Calculated properties

GGA-PBE run on rocksalt yttrium antimonide in Fm-3m, (001)-oriented surface, d_slab = 12.2 Å (remark: doubtful: it includes the strain energy of another functional's geometry) finished: surface energy = 0.56 J/m^2
MACE-MPA-0 (machine-learned potential) run on Cu4TiS4 in I-42m, (001) surface, 10.5 Å film finished: surface energy = 0.29 J/m^2
HSE06@PBE run on BeZn2S2Se in P3m1 finished: calculated band gap = 3.16 eV
GGA-PBEsol run on In5As3Sb2 in I-4m2 finished: unit cell dimension a = 4.437 Å, c-axis lattice parameter = 31.14 Å, mass per unit volume = 5.646 g/cc, mean nearest-neighbor separation = 2.699 Å, minimum interatomic distance = 2.659 Å
PBE+D3(BJ) run on H2CdO2 in P-3m1, neutral O vacancy, under +1% of biaxial strain in the (0001) plane (on the ordered crystal's own axes), 45-atom cell finished: mean radial shift ⟨Δr⟩ of the defect's first neighbours (negative if inward) = -1.194 Å, greatest distance moved by any host atom = 1.194 Å
GGA-PBE run on Ga2AlSb3 (gallium aluminum antimonide) in Imm2, (100)-oriented surface, d_slab = 8.8 Å finished: surface energy = 0.47 J/m^2
MACE-MPA-0 (machine-learned potential) run on Ce2Cu3Zn intermetallic in Cm finished: bulk modulus B = 67 GPa
optB88-vdW run on ordered ZrSi0.5Ge0.5 in Pmn21, (010)-oriented surface, d_slab = 14.0 Å (remark: doubtful: it includes the strain energy of another functional's geometry) finished: surface energy = 2.18 J/m^2
GGA-PBE run on B2 W0.5Mo0.5 finished: average DOS within approximately ±0.2 eV of the Fermi level = 0.520 states/eV per atom, Fermi velocity averaged over the Fermi surface = 6.228 10⁵ m/s
vdW-DF2 run on ScSnSbTe4 in R3m (remark: doubtful: it includes the strain energy of another functional's geometry) finished: formation energy per atom = -0.48 eV/atom
GGA-PBEsol run on ceria (CeO2) in Fm-3m, (111) surface, 9.3 Å film finished: conduction band minimum below the vacuum level = 4.39 eV [measured: CeO2 (Fm-3m): electron affinity = 4 eV (from conduction band minimum versus vacuum)]
GGA-PBE run on In2GaAl3P6 (indium gallium aluminum phosphide) in Cm, neutral Al vacancy (site 2 of 2), 36 atoms/cell finished: mean radial shift ⟨Δr⟩ of the defect's first neighbours (negative if inward) = -0.022 Å, greatest distance moved by any host atom = 0.303 Å
rev-vdW-DF2 run on W2Te3S in Cm (remark: doubtful: two programs disagree under rev-vdW-DF2) finished: directionally averaged hole effective mass (harmonic mean) = 1.499 mₑ
HSE run on rhombohedral bismuth triiodide in R-3, 2D sheet, 2 monolayers finished: E_vac − E_VBM = 6.95 eV [measured: BiI3 (R-3): ionisation energy = 6.3 eV (film, ultraviolet photoelectron spectroscopy)]
GGA-PBEsol run on ZrPt in Cmcm finished: average DOS within approximately ±0.2 eV of the Fermi level = 0.440 states/eV per atom
revPBE run on NiAg intermetallic in P-6m2, (11-20)-oriented surface, d_slab = 9.6 Å (remark: doubtful: it includes the strain energy of another functional's geometry) finished: surface energy = 0.79 J/m^2
rSCAN run on ordered Sn0.25Ge0.75S1.25Se0.75, 2D sheet (remark: doubtful) finished: E_vac − E_VBM = 6.03 eV
TPSS run on FePtNi6 intermetallic in P4/mmm, neutral Ni on the Pt site, 32 atoms/cell finished: average DOS within approximately ±0.4 eV of the Fermi level = 1.153 states/eV per atom, spin polarization near the Fermi level = -58.98 %, cell spin magnetic moment = 28.94 μB, highest spin magnetic moment among all atomic sites = 2.945 μB
GGA-PBEsol run on vanadium(III) chloride, Mg dopant on a vanadium site in a sheet, dopant: Mg, 25% finished: cell spin magnetic moment = 5 μB, highest spin magnetic moment among all atomic sites = 1.571 μB
GGA-PBEsol run on Co2Ni intermetallic in P-3m1, (0001)-oriented surface, d_slab = 12.0 Å finished: net magnetization = 1.33 Bohr magnetons per atom
PBE+D3(BJ) run on ScSb3SeTe5 in Cm, 2D sheet, number of layers: 1 finished: cleavage energy Ecl = 0.46 J/m^2
HSE06@PBE run on mercuric sulfate in Pmn21, 2D sheet, number of layers: 1 finished: calculated band gap = 4.15 eV [measured: bulk HgSO4 (Pmn21): band gap = 4.13 eV (298 K, UV-Vis-NIR transmittance)]
GGA-PBEsol run on zinc germanium nitride in P21/c, (010)-oriented surface, d_slab = 6.4 Å finished: mean nearest-neighbor separation = 1.852 Å, z_max − z_min of the slab's atomic positions = 4.906 Å, minimum interatomic distance = 1.764 Å
BLYP+D3 run on Mg3ZnSO3 in Amm2 finished: effective mass of electrons = 0.26 mₑ